Simulation summary

## Hf2ZrCo3 in P4/mmm
r2SCAN results
remark: doubtful
elastic modulus C44: 75.99 GPa
max. atomic spin moment m_s: 1.454 μB
ν_VRH: 0.270
longitudinal sound velocity v_l (polycrystalline): 4.821 km/s
polycrystalline shear wave velocity: 2.705 km/s
Debye temperature from elastic wave velocities: 354.8 K

## LaAu10Ag2 in P-1
r2SCAN+SOC results
electronic density of states near the Fermi level (within about 0.4 eV): 0.291 states/eV per atom

## SrRh2Bi2 in P2_1/m, (100) facet, 9.6 Å thin film
PBEsol results
surface energy per unit area: 0.73 J/m²

## K2PtTe2 in C2/m, neutral missing platinum atom (VPt), 35-atom supercell, referenced to the pure elements
HSE06 results
remark: doubtful: it includes the strain energy of another functional's geometry
formation energy: 2.78 eV

## Ag2ZnSnTe4 in I-42m, Cu substituting for Zn, 1 in 4
r2SCAN results
a-axis lattice constant: 6.236 Å
unit-cell parameter c: 13.09 Å
average distance from the dopant site to its 4 nearest neighbors: 2.583 Å
relative variation of the volume per atom: -1.110 %

## ScNbPt2Sn2 in Pmn2_1
r2SCAN results
lowest zone-centre optic mode frequency (negative when imaginary): 76.12 cm^-1

## InAlSe2 in I4/mcm
MACE-MPA-0 (machine-learned potential) results
elastic modulus C44: 11.66 GPa
ν_VRH: 0.227
longitudinal sound velocity v_l (polycrystalline): 3.216 km/s
polycrystalline shear wave velocity: 1.911 km/s
Debye temperature from elastic wave velocities: 207.6 K

## CdHgOSe in Pca21, (100) surface, 6.7 Å film
LDA results
computed E_g (direct): 0.683 eV

## HfNiSi in R-3m
r2SCAN+rVV10 results
remark: doubtful: the gap is so narrow that the bands may be inverted
direction-averaged hole mass m_h (harmonic mean): 0.995 m0

## TiO2-II in Pbcn, As substituting for Ti, 1 in 8
GFN1-xTB (tight binding) results
computed widest DOS gap near the Fermi level E_F: 2.094 eV
computed energy gap between occupied and unoccupied states: 0.000 eV
expt.: TiO2 (Pbcn): band gap 3.18 eV (powder, nanostructure, valence-loss EELS and UV-VIS diffuse reflectance)

## Sn4CdHgSe2Te4 in C2
LDA results
computed VBM–CBM gap: 0.00 eV

## MgHgZnS3 in Imm2
HSE06 results
computed E_g (direct): 2.276 eV